DFT results

At the PBE+U level, YNi₃B₄O₁₂ (R32) shows a maximum spin magnetic moment on a single atom of 1.640 μB. At the HSE06 hybrid DFT level, β-MnO₂ (P4₂/mnm) ((001) biaxial strain, ε = -1.5%) shows a maximum spin magnetic moment on a single atom of 2.503 μB. In the lab, unstrained MnO2 (rutile, P42/mnm) shows an ordered moment of 2.34 μB (for Mn, neutron scattering). According to DFT (PBEsol), Ba₂La₂MnO₆ (I4/mmm) (-1% uniaxial deformation along [110]) has a maximum spin magnetic moment on a single atom of 3.445 μB, a total energy per atom referenced to zero strain of 0.761 meV atom⁻¹ and a σ_uniaxial (tensile > 0) of -1.380 GPa. At the DFT (PBE) level, NaV₂O₅ (Cmcm) shows a maximum spin magnetic moment on a single atom of 0.622 μB. According to DFT (PBE), murashkoite (FeP) ((001) biaxial strain, ε = -1%) has a maximum spin magnetic moment on a single atom of 0.644 μB and a mean in-plane stress (negative in compression) of -4.018 GPa. In experiments on unstrained FeP (MnP-type orthorhombic, helimagnetic, Pnma), the ordered moment is 0.46 μB (for Fe, neutron diffraction). According to DFT (PBE), CdMnTe₂ (Cm) ((001) biaxial strain, ε = -0.75%) has a maximum spin magnetic moment on a single atom of 4.651 μB, a total energy per atom referenced to zero strain of 0.834 meV atom⁻¹ and a mean in-plane stress (negative in compression) of -0.493 GPa. According to PBE+U, Ba₃LaFeO₆ (R3̄c) has a maximum spin magnetic moment on a single atom of 4.220 μB. According to HSE06 hybrid DFT, Ba₂SbVO₆ (P4/mmm) has a maximum spin magnetic moment on a single atom of 1.409 μB. According to revPBE, an isolated sheet of CoBr₂ (+0.8% uniaxial strain along the shortest lattice vector) has a maximum spin magnetic moment on a single atom of 2.484 μB, a total energy per atom referenced to zero strain of -0.556 meV atom⁻¹ and a 2D uniaxial stress σ (positive in tension) of 0.213 N/m. According to PBE+U, Ba₂PdNiF₉ (P2₁) has a maximum spin magnetic moment on a single atom of 1.830 μB. At the DFT-LDA level, CrI₂ (P2₁) shows a maximum spin magnetic moment on a single atom of 3.604 μB. As measured, CrI2 (Cmc21) has an ordered moment of 2.95 μB (for Cr, 8 K, time-of-flight neutron powder diffraction). At the DFT (PBEsol) level, VO2 (I4/mmm) (remark: doubtful) shows a maximum spin magnetic moment on a single atom of 0.708 μB. According to DFT-LDA, NiBrI (R3m) ((0001) biaxial strain, ε = -2%) has a maximum spin magnetic moment on a single atom of 1.173 μB. According to PBEsol+U, ScBi₂FeO₆ (R3) (+2.4% strain along the [0001] axis, no transverse cell relaxation) has a maximum spin magnetic moment on a single atom of 4.186 μB. At the PBE+U level, SbVO4 (I41md) shows a maximum spin magnetic moment on a single atom of 1.890 μB. According to PBE+U, GdAgCu₅ (R3̄m) has a maximum spin magnetic moment on a single atom of 6.940 μB.